With DD-PBE0, we obtain for rhombohedral cesium manganese trichloride (CsMnCl3) (R3m, rhombohedral) a theoretical maximum gap around the Fermi energy of 5.970 eV, a theoretical E_gap (HOMO-LUMO) of 5.970 eV and a largest on-site spin moment of 4.548 μ_B.

With HSEsol, we obtain for monoclinic LiScAs2O7 (C2, monoclinic) a theoretical maximum gap around the Fermi energy of 6.050 eV and a theoretical E_gap (HOMO-LUMO) of 6.050 eV.

Calculations on niobium incorporated on the nickel sublattice in wolframite-type nickel molybdate (P2/c, monoclinic) (site fraction 1/4) with DFT-HSE06 (remark: not the ground state; doubtful) yield a theoretical maximum gap around the Fermi energy of 1.276 eV, a theoretical E_gap (HOMO-LUMO) of 0.000 eV, a M_tot per cell of 3 μ_B and a largest on-site spin moment of 1.683 μ_B. In the lab, undoped NiMoO4 (P2/c) shows a band gap of 1.7 eV (polycrystal, 295 K, optical reflectance edge).

Calculations on triclinic Cs2H2Hg3OI8 (P1, triclinic) with TPSSh yield a theoretical maximum gap around the Fermi energy of 2.532 eV and a theoretical E_gap (HOMO-LUMO) of 2.532 eV.